DFT results

With DFT (PBEsol), we obtain for rutile O2Sn (-1% equibiaxial strain in (001)) a Hill shear modulus of 88.81 GPa, a modulus of elasticity (Hill average) of 232.9 GPa, a single-crystal elastic constant C11 of 244.1 GPa, a single-crystal elastic constant C12 of 181.5 GPa and a single-crystal elastic constant C13 of 155.5 GPa. As measured, unstrained O2Sn (P42/mnm) has a shear modulus of 101 GPa (single crystal, Voigt-Reuss-Hill average of ultrasonic elastic constants), a Young's modulus of 263 GPa (298 K) and a C11 of 262 GPa (single crystal, ultrasonic pulse superposition). As measured, unstrained O2Sn (cassiterite (rutile structure), P42/mnm) has a C12 of 177.2 GPa (298 K) and a C13 of 155.5 GPa (298 K). With DFT (PBE), we obtain for Li2O [Fm-3m] a Hill shear modulus of 67.94 GPa, a modulus of elasticity (Hill average) of 158.6 GPa, a single-crystal elastic constant C11 of 202.6 GPa, a single-crystal elastic constant C12 of 17.98 GPa, a single-crystal elastic constant C44 of 55.25 GPa and a Poisson's ratio (Voigt–Reuss–Hill average) of 0.168. Experiment gives it a Young's modulus of 140 GPa (ceramic), a C11 of 202 GPa (300 K, inelastic neutron scattering), a C12 of 21.5 GPa (300 K, inelastic neutron scattering) and a C44 of 59 GPa (300 K, inelastic neutron scattering). With DFT (PBEsol), we obtain for LiZnP [F-43m] a Hill shear modulus of 55.00 GPa, a modulus of elasticity (Hill average) of 130.9 GPa, a single-crystal elastic constant C11 of 135.3 GPa, a single-crystal elastic constant C12 of 37.82 GPa and a single-crystal elastic constant C44 of 59.61 GPa. Calculations on c-Si with DFT (LDA) yield a Hill shear modulus of 63.22 GPa, a modulus of elasticity (Hill average) of 155.7 GPa, a single-crystal elastic constant C11 of 161.1 GPa, a single-crystal elastic constant C12 of 64.35 GPa, a single-crystal elastic constant C44 of 75.63 GPa and a Poisson's ratio (Voigt–Reuss–Hill average) of 0.231. Experimentally, it has a shear modulus of 64.1 GPa, a Young's modulus of 160 GPa (300 K, nominal value), a C11 of 166 GPa (single crystal, 300 K), a C12 of 63.9 GPa (cubic, single crystal, 298 K), a C44 of 80 GPa (single crystal, 300 K) and a Poisson's ratio of 0.23 (polycrystal). With DFT (PBEsol), we obtain for zincblende GaSb [No. 216] (+0.75% equibiaxial strain in (110)) a Hill shear modulus of 30.53 GPa, a modulus of elasticity (Hill average) of 75.87 GPa, a ΔE vs. the undeformed cell of 0.781 meV/atom, a mean in-plane normal stress in the tension-positive convention of 0.775 GPa, a Poisson's ratio (Voigt–Reuss–Hill average) of 0.242 and a longitudinal wave velocity of the polycrystalline aggregate of 4.033 km/s. As measured, unstrained GaSb (F-43m) has a longitudinal speed of sound of 4.3 km/s. As measured, unstrained GaSb (sphalerite, F-43m) has a Young's modulus of 76 GPa and a Poisson's ratio of 0.3. As measured, unstrained GaSb (zincblende, F-43m) has a shear modulus of 35.4 GPa (isotropic polycrystal average). Calculations on dolomite C2CaMgO6 [No. 148] with DFT (PBEsol) yield a Hill shear modulus of 45.88 GPa, a modulus of elasticity (Hill average) of 118.8 GPa, a single-crystal elastic constant C11 of 205.9 GPa, a single-crystal elastic constant C12 of 71.40 GPa and a single-crystal elastic constant C13 of 61.73 GPa. Measurements on it find a shear modulus of 45.7 GPa (dolomite, single crystal, 298 K, isotropic average), a Young's modulus of 116.6 GPa (dolomite), a C11 of 205 GPa (dolomite), a C12 of 71 GPa (dolomite, 298 K) and a C13 of 57.4 GPa (ultrasonic). Calculations on orthorhombic CdSeTeZn [No. 25] with PET-OMAD-S (machine-learned potential) yield a Hill shear modulus of 18.33 GPa, a modulus of elasticity (Hill average) of 48.96 GPa, a Poisson's ratio (Voigt–Reuss–Hill average) of 0.335, a longitudinal wave velocity of the polycrystalline aggregate of 3.601 km/s, a speed of sound (shear waves, polycrystal) of 1.794 km/s and a θ_D from the mean sound velocity of 197.3 K. With PET-OMAD-S (machine-learned potential), we obtain for tetragonal Ge3Si [No. 115] a Hill shear modulus of 42.72 GPa, a modulus of elasticity (Hill average) of 106.5 GPa, a single-crystal elastic constant C11 of 134.6 GPa, a single-crystal elastic constant C12 of 26.77 GPa, a single-crystal elastic constant C13 of 49.32 GPa and a single-crystal elastic constant C33 of 110.4 GPa. Calculations on rhombohedral B6HfTi2 [No. 166] with PET-OMAD-S (machine-learned potential) yield a Hill shear modulus of 227.4 GPa, a modulus of elasticity (Hill average) of 509.6 GPa, a highest phonon frequency at q = 0 for the cell used in the calculation of 877.7 cm⁻¹, a ΔH_mix relative to TiB2 (P6/mmm) and HfB2 (P6/mmm) of 21.73 meV/atom, a Poisson's ratio (Voigt–Reuss–Hill average) of 0.121 and a longitudinal wave velocity of the polycrystalline aggregate of 8.657 km/s. Calculations on hexagonal AlNW2 [No. 194] with PET-OMAD-S (machine-learned potential) yield a Hill shear modulus of 95.03 GPa, a modulus of elasticity (Hill average) of 252.8 GPa, a single-crystal elastic constant C11 of 372.9 GPa, a single-crystal elastic constant C12 of 203.9 GPa, a single-crystal elastic constant C13 of 167.8 GPa and a single-crystal elastic constant C33 of 408.3 GPa. With PET-OMAD-S (machine-learned potential), we obtain for tetragonal GeHf4S4Si3 [No. 121] a Hill shear modulus of 84.55 GPa, a modulus of elasticity (Hill average) of 210.6 GPa, a highest phonon frequency at q = 0 for the cell used in the calculation of 382.0 cm⁻¹, a ΔH_mix relative to HfSiS (P4/nmm) and HfGeS (P4/nmm) of 3.279 meV/atom, a Poisson's ratio (Voigt–Reuss–Hill average) of 0.245 and a longitudinal wave velocity of the polycrystalline aggregate of 5.447 km/s. With PET-OMAD-S (machine-learned potential), we obtain for cubic As3Ga4N [No. 215] a Hill shear modulus of 45.58 GPa, a modulus of elasticity (Hill average) of 115.4 GPa, a highest phonon frequency at q = 0 for the cell used in the calculation of 437.4 cm⁻¹, a ΔH_mix relative to GaAs (F-43m) and GaN (F-43m) of 176.3 meV/atom, a Poisson's ratio (Voigt–Reuss–Hill average) of 0.265 and an empirical Vickers hardness estimate of 6.883 GPa.